DFT results

zinc-blende GaN [F-43m], neutral N vacancy, 32-atom cell, N-rich | SevenNet-0 (machine-learned potential) | defect formation energy 4.29 eV
rocksalt lutetium monoselenide, (110) surface, 9.8 Å film | DFT (LDA) | density of states within about 0.2 eV of the Fermi level 0.716 states/eV per atom
rhombohedral aluminium fluoride | PBE0 | calculated band gap 10.71 eV; vs measured: band gap 11.0 eV (approximate value)
Zn3Cd2S3Te2 [R3m], (11-20) surface, 4.2 Å film | r²SCAN+D4 (remark: doubtful: it includes the strain energy of another functional's geometry) | surface energy 0.28 J/m2
ordered GaSe0.5S0.5 [P3m1], 2D sheet, 1 layer | HSE06@PBE | calculated smallest direct gap 3.285 eV
Ta2HfC3, (001)-oriented slab, about 10 Å thick ({110} on the underlying cubic axes), with Al for the outermost Ta | DFT (PBEsol) | work function 5.11 eV
rhombohedral AlBiO3 [R3c], (11-20) surface, 10.7 Å film | DFT (r2SCAN) | ionization energy 6.10 eV
VZnF5 [C2/c] | LDA+U | volume 12.0 Å³/atom
ordered Sc0.5Ga0.5N [R-3m], C incorporated on the N sublattice (C(N)), 1 in 14 | MACE-MPA-0 (machine-learned potential) | substitution energy 2.38 eV
NbBi2LiO6 [Pm] | DFT (PBEsol) | volume 16.1 Å³/atom
MoPb2 [P6422], (0001) surface, 12.6 Å film | DFT (PBE) | calculated band gap 0.00 eV
ReO3-type tungsten(VI) oxide, neutral interstitial Ar atom (Ar(i)), 32-atom cell, O-rich | DFT (r2SCAN) | defect formation energy 1.89 eV
WNbS2Se2 [P3m1], neutral Li interstitial, 24-atom cell | PBE+D3(BJ) | largest shift of a host atom 0.081 Å
Na2IrO3 [C2/m], neutral Na vacancy (site 3 of 3), 36-atom cell | DFT (PBEsol) | mean outward shift of the defect site's first shell of neighbours 0.046 Å | largest shift of a host atom 0.107 Å
yttrium niobate (YNbO4) [P2/c], (001) surface, 7.9 Å film | DFT (PBE) | ionization energy 7.00 eV
bcc iron, (111) surface, 8.1 Å film | DFT (PBEsol) | surface energy 3.19 J/m2; vs measured: Fe (Im-3m): mean surface energy 1.95 J/m² (in ultra high vacuum or helium)
Nb4BCP2 [P-3m1], neutral C vacancy (V(C)), 32-atom cell, from the pure elements | PET-OMAD-S (machine-learned potential) | defect formation energy 1.40 eV
NiAl3 [R-3m], (11-20) surface, 4.3 Å film | DFT (PBE) | work function 4.41 eV
hcp lithium metal, neutral interstitial H atom (H(i)), 48-atom cell, from the pure elements | revTPSS (remark: doubtful: it includes the strain energy of another functional's geometry) | defect formation energy -0.67 eV
ordered Sn1.5Ge1.5N4 [P-6] | DFT (PBEsol) | calculated widest gap near the Fermi level 0.604 eV | calculated gap between filled and empty levels 0.604 eV
ordered NbAs0.5P0.5 [Imm2] | PBE+rVV10L (remark: doubtful: it includes the strain energy of another functional's geometry) | energy of formation -0.85 eV/atom
NaHFCl [R3m], (11-20) surface, 6.1 Å film | PW91 | calculated band gap 4.97 eV
arsenic selenide (As2Se3) [P2_1/c] | DFT (LDA) (remark: doubtful: it includes the strain energy of another functional's geometry) | energy of formation -0.07 eV/atom; vs measured: formation enthalpy -85.9 kJ/mol (at 298 K, by fluorine combustion calorimetry)
polar orthorhombic zirconium dioxide, (100) surface, 8.0 Å film | DFT (PBE) (remark: doubtful: the cells may differ in a second way, such as a distortion that only some of them made, so their differences needn't come from the stated change) | calculated smallest direct gap 3.722 eV; vs measured: bulk ZrO2 (monoclinic, P21/c): smallest direct gap 5.3 eV (electron energy loss spectroscopy)
SnHfS4 [P2/m], 2D sheet, 2 layers | r²SCAN+D3(BJ) | ionization energy 6.91 eV
3C-silicon carbide [F-43m], (110) surface, 6.2 Å film, hydrogen-capped | optB88-vdW (remark: doubtful: it includes the strain energy of another functional's geometry) | surface energy relative to the bulk and H2 molecules 0.127 J/m²
SrHf5 [P2/m], (110) surface, 5.6 Å film | DFT (r2SCAN) | surface energy 0.95 J/m2
AlGa5As6 [P3m1], neutral interstitial F atom (F(i)), 36-atom cell | DFT (PBE) | calculated widest gap near the Fermi level 0.294 eV | calculated gap between filled and empty levels 0.000 eV
BiLiPd2 [Fm-3m] | DFT (PBE) (remark: doubtful: it includes the strain energy of another functional's geometry) | energy of formation -0.40 eV/atom
Sn2Ge4TeSe5 [P1] | DFT (LDA) (remark: doubtful: it includes the strain energy of another functional's geometry) | energy of formation -0.27 eV/atom
Ga2NAs [P3m1] | PET-MAD-S 1.6 (machine-learned potential) | energy of formation -0.17 eV/atom
HfTa2Nb2C5 [Cm], neutral C vacancy (site 5 of 5), 30-atom cell, from the pure elements | DFT (PBE) (remark: doubtful: it includes the strain energy of another functional's geometry) | defect formation energy 0.52 eV